Computed values

Compound & Space group & System & Functional & Remark & Result & expt. \\
\hline
Sn5S2Te3 & Cm & +2% biaxial strain in the (001) plane & SevenNet-0 (machine-learned potential) & doubtful & mean in-plane stress, positive in tension 0.794 GPa & - \\
Cd4 Hg1 S1 Se4 & R3m, no. 160 & biaxially strained by +0.8% in the (0001) plane & hybrid DFT (HSE06) & - & lattice constant a 4.347 Å; lattice constant c 52.47 Å; density 5.790 g/cm³; mean distance to the nearest neighbour 2.636 Å; shortest distance from Cd to its first shell of neighbours 2.556 Å; longest distance from Cd to its first shell of neighbours 2.666 Å & - \\
Cu2ZnGeS3Te & Cm & +3% shear strain between [001] and [010] & hybrid DFT (HSE06) & - & lowest optical phonon at the zone centre (negative if imaginary) 71.10 cm⁻¹ & - \\
BaZnGa2Al & I-4m2 & - & PET-MAD-S 1.6 (machine-learned potential) & - & volume 22.2 Å³ per atom & - \\
Ru2 Sc1 Zr1 & P4/mmm, no. 123 & - & DFT (r2SCAN) & - & resistivity times mean free path, ρλ (in the basal plane) 11.14 10⁻¹⁶ Ω m²; resistivity times mean free path, ρλ (along c) 13.68 10⁻¹⁶ Ω m² & - \\
Ir1 Si1 & P4/nmm, no. 129 & - & DFT (r2SCAN) & - & lowest optical phonon at the zone centre (negative if imaginary) 88.35 cm⁻¹ & - \\
Ag2 Ga1 Ge1 Sr1 & Imm2, no. 44 & - & DFT-PBEsol & - & lowest optical phonon at the zone centre (negative if imaginary) 48.07 cm⁻¹; electron-phonon coupling constant λ 0.664; electrons' mean free path at 300 K 5.172 nm & - \\
IrAgCu2 & P4/mmm & at 5 GPa & PET-OMat-S (machine-learned potential) & - & lowest optical phonon at the zone centre (negative if imaginary) 91.01 cm⁻¹ & - \\
CuAl & Pmmm & on the lattice of PtAl & hybrid DFT (HSE06) & - & calculated band gap 0.00 eV & unstrained CuAl (body-centered orthorhombic): band gap = 0 eV (metallic, no gap) \\
Al2 As1 B3 P4 & R3m, no. 160 & - & r2SCAN+D4 & - & calculated band gap 0.00 eV & - \\
Nb2 Pd1 S4 Se2 & C2/m, no. 12 & -0.5% strain applied along the [010] axis & DFT (r2SCAN) & - & density of states within about 0.2 eV of the Fermi level 0.159 states/eV per atom & - \\
Hg1 Mg4 O6 Zn1 & C2/m, no. 12 & - & DFT (r2SCAN) & - & volume 10.3 Å³ per atom & - \\
Ge1 Li2 Ra1 Se4 & I-42m, no. 121 & - & DFT (r2SCAN) & - & volume 26.9 Å³ per atom & - \\
TaNbP2 & Pmm2 & -0.75% biaxial strain in the (010) plane & hybrid DFT (HSE06) & - & calculated band gap 0.00 eV & - \\
Cu1 Ge1 Ni1 & Amm2, no. 38 & - & DFT (r2SCAN) & - & formation energy -0.01 eV per atom & - \\
Ca1 Sr2 & R-3m, no. 166 & - & DFT (r2SCAN) & - & lattice constant a 4.181 Å; lattice constant c 30.98 Å; density 2.287 g/cm³; mean distance to the nearest neighbour 4.142 Å & - \\
Ti3Ir2ZnGa2Al & Amm2 & - & optB88-vdW & - & volume 15.3 Å³ per atom & - \\
Sc2S2Se & Immm & - & HSEsol & - & calculated smallest direct gap 2.526 eV & - \\
As2 Au3 K1 Rb2 & R-3m, no. 166 & under 2 GPa & DFT-PBEsol & - & calculated smallest direct gap 0.864 eV & - \\
Au3 Cu1 & Pm-3m, no. 221 & strained +3.6% in shear between [110] and [001] & hybrid DFT (HSE06) & - & calculated band gap 0.00 eV & unstrained Au3 Cu1 (ordered L1_2, Pm-3m): band gap = 0 eV (metallic, no gap) \\
Ge1 O4 Ti1 & I41/a, no. 88 & - & PBEsol+SOC & - & volume 9.4 Å³ per atom & - \\
Ge1 Hg1 Na2 Se4 & I-42m, no. 121 & - & AM05 & - & calculated band gap 1.11 eV & - \\
Ag2 Cu1 Zr1 & I-4m2, no. 119 & - & EAM (force field) & - & elastic constant C11 161.4 GPa; elastic constant C12 55.68 GPa; elastic constant C13 106.9 GPa; elastic constant C33 106.4 GPa; elastic constant C44 48.60 GPa & - \\
rhombohedral perovskite LaGaO3 & - & - & DFT (LDA) & - & static dielectric constant 30.7 & LaGaO3 (Pnma): static permittivity = 25 (single crystal) \\